Calculated properties

When monoclinic CaGe4O9 (C2) (-1% isotropic strain within the (010) plane) is calculated with r2SCAN meta-GGA (remark: doubtful), the hole effective mass m_h* harmonically averaged over directions is 4.048 m_e.

When monoclinic Li2PbGeS3Se (Cc) is calculated with r2SCAN meta-GGA (remark: doubtful), the hole effective mass m_h* harmonically averaged over directions is 0.601 m_e.

We ran PBEsol+D3 on tetragonal Rb2GeClBr5 (I4mm) (remark: doubtful) and found that its hole effective mass m_h* harmonically averaged over directions is 1.225 m_e.

We ran r2SCAN meta-GGA on rhombohedral ordered Sn2.5Ge0.5N4 (R-3m) and found that its hole effective mass m_h* harmonically averaged over directions is 0.808 m_e.

We ran TASK on monoclinic Al3Ga3S6TeSe2 (Cm) and found that its hole effective mass m_h* harmonically averaged over directions is 0.793 m_e.

We ran WC on trigonal GeSe2 (P3121) and found that its hole effective mass m_h* harmonically averaged over directions is 0.631 m_e.

We ran DFT (PBEsol) on Al2PAs (P-4m2) and found that its hole effective mass m_h* harmonically averaged over directions is 0.299 m_e.

We ran r2SCAN meta-GGA on orthorhombic Hf2SnGeO8 (Cmmm) (lattice parameters set to Hf2TiGeO8 values) and found that its hole effective mass m_h* harmonically averaged over directions is 1.692 m_e, its shear modulus (VRH average) is 113.8 GPa, its Young's modulus (Voigt–Reuss–Hill average) is 299.5 GPa, its ν_H is 0.316 and its longitudinal sound velocity v_l (polycrystalline) is 7.106 km s⁻¹.

When monoclinic Sc2ZnSnN4 (Pm) is calculated with DFT (PBEsol) (remark: doubtful), the hole effective mass m_h* harmonically averaged over directions is 1.617 m_e.

We ran DFT (PBEsol) on Ga2S2Te (I41md) (-3% biaxial strain in the (110) plane, other dimensions held) and found that its hole effective mass m_h* harmonically averaged over directions is 0.428 m_e, its total energy per atom referenced to zero strain is 10.87 meV/atom and its average in-plane stress (tensile positive) is -2.300 GPa.

We ran rVV10 on triclinic CH3N3O2S (P-1) (remark: doubtful) and found that its hole effective mass m_h* harmonically averaged over directions is 4.419 m_e.

When tetragonal In4Ga3AlAs8 (P-4m2) is calculated with TASK, the hole effective mass m_h* harmonically averaged over directions is 0.144 m_e and the median energy of optical excitations is 4.870 eV.

When tetragonal In2Te3 (I41md) is calculated with vdW-DF2, the hole effective mass m_h* harmonically averaged over directions is 0.338 m_e. Experiment gives In2Te3 (α, cubic, F-43m) a hole mass of 1.1 m_e.

When rhombohedral CsLuCl2Br2 (R3m) (under 1 GPa) is calculated with AM05 (remark: doubtful), the hole effective mass m_h* harmonically averaged over directions is 2.159 m_e.

When hexagonal MgZrTe2 (P63/mmc) (under 2 GPa) is calculated with DFT-LDA (remark: doubtful: the gap is so narrow that the bands may be inverted), the hole effective mass m_h* harmonically averaged over directions is 0.849 m_e.

When tetragonal Zr2Pt2GaBi (I-42d) (+2% biaxial (110) strain at constant perpendicular cell length) is calculated with r2SCAN meta-GGA, the hole effective mass m_h* harmonically averaged over directions is 0.410 m_e, the total energy per atom referenced to zero strain is 15.73 meV/atom and the average in-plane stress (tensile positive) is 5.601 GPa.

We ran MS2 on orthorhombic GeS (applied [100]–[010] shear of +1.8%) and found that its hole effective mass m_h* harmonically averaged over directions is 1.053 m_e. Experiment gives unstrained GeS (orthorhombic layered, Pnma) a hole mass of 1.59 m_e (along b, 77 K, ARPES).

When monoclinic Li4Sr4As3P (Pm) (under 3 GPa) is calculated with DFT (PBEsol), the hole effective mass m_h* harmonically averaged over directions is 0.318 m_e.

When GeClI (Pnma) (on the lattice of SnClI) is calculated with rev-vdW-DF2 (remark: doubtful), the hole effective mass m_h* harmonically averaged over directions is 0.779 m_e.

We ran r2SCAN meta-GGA on tetragonal LaVO4 (I41/amd) (ε_[100] = +2%, uniaxial) (remark: doubtful) and found that its hole effective mass m_h* harmonically averaged over directions is 1.550 m_e.

When GeCl2F3I (Cmce) is calculated with r2SCAN+D3(BJ), the hole effective mass m_h* harmonically averaged over directions is 1.449 m_e.

When monoclinic C6H9N3Te2 (P21) is calculated with TASK (remark: doubtful), the hole effective mass m_h* harmonically averaged over directions is 5.296 m_e.

When monoclinic Mg4ZnSeTe4 (Cm) (+0.75% isotropic strain within the (001) plane) is calculated with DFT (PBEsol) (remark: doubtful), the hole effective mass m_h* harmonically averaged over directions is 0.402 m_e.

When tetragonal In2GaAlS4 (I-4) is calculated with r2SCAN meta-GGA, the hole effective mass m_h* harmonically averaged over directions is 0.545 m_e.